Calculated properties

WNb in Cmmm, on the lattice of TaNb | PET-OMat-S (machine-learned potential) | isotropic shear modulus μ (Hill approximation): 45.53 GPa | Young's modulus E in the Hill approximation: 125.9 GPa | Poisson's ratio (Hill): 0.383 | polycrystalline longitudinal elastic wave velocity vl: 4.375 km s⁻¹ | isotropic aggregate VS: 1.904 km s⁻¹ | elastic Debye temperature θD: 243.0 K
HgZnSnS4 in I-4 | HSE06@PBE | calculated E_gap: 2.2 eV
BaCaHf2O6 in Fm-3m | DFT-PBEsol | volume per atom: 14 Å^3/atom
VNbO4 in P21, +3% uniaxial strain along [100] | DFT-PBEsol | volume per atom: 11 Å^3/atom
GeSi2 in C2/c, -2.4% biaxial strain in the (001) plane | GFN1-xTB (tight binding) | strain-induced change in total energy: 14.77 meV atom⁻¹ | avg. in-plane stress (+ = tension): -4.458 GPa
Ru3Cu2NiAl6 in Cmmm, -3.6% uniaxial strain along [010] | DFT-PBEsol | calculated E_gap: 0.0 eV
PdCu3As2 in P-4m2 | MACE-MPA-0 (machine-learned potential) | volume per atom: 15 Å^3/atom
FeGeSi in Cmmm, -3% biaxial strain in the (001) plane | DFT-PBEsol | calculated E_gap: 0.0 eV
zincblende TiC | DFT (r2SCAN) | calculated E_gap: 0.7 eV
LaY2TiO6 in P3m1 | DFT-PBEsol | density ρ: 5.909 g/cm^3 | ⟨dNN⟩: 2.217 Å | length of lattice vector a: 3.664 Å | length of lattice vector c: 11.13 Å | avg. NN distance at the Ti site (4 neighbors): 2.108 Å
cotunnite-type BaH2, +2.4% uniaxial strain along [100], other dimensions held | CHGNet 0.3.0+D3(BJ) (machine-learned potential) | strain-induced change in total energy: 1.004 meV atom⁻¹ | uniaxial stress σ (positive in tension): 0.519 GPa
SnGeSSe in Pm, +2% biaxial strain in the (001) plane, other dimensions held | rev-vdW-DF2 | electron effective mass m*: 0.38 mₑ
HfSi in F-43m | DFT-PBE | volume per atom: 28 Å^3/atom; vs observed: HfSi (Pnma): volume = 16.97 Å³/atom (diffraction)
HfMoCN in P3m1 | DFT-PBEsol | enthalpy of formation: -0.5 eV atom⁻¹
Pt2NiAg2Cu7 in Pmm2 | DFT-PBE (remark: doubtful: it includes the strain energy of another functional's geometry) | enthalpy of formation: 0.0 eV atom⁻¹
MnI2 in C2/m, +2.4% uniaxial strain along [010] | rev-vdW-DF2 | length of lattice vector a: 7.063 Å | b-axis length: 4.181 Å | length of lattice vector c: 6.708 Å | density ρ: 5.176 g/cm^3 | ⟨dNN⟩: 2.879 Å | smallest first-neighbour distance of manganese: 2.879 Å; vs observed: unstrained MnI2 (hexagonal, P-3m1): density = 5.04 g/cm³ (298 K)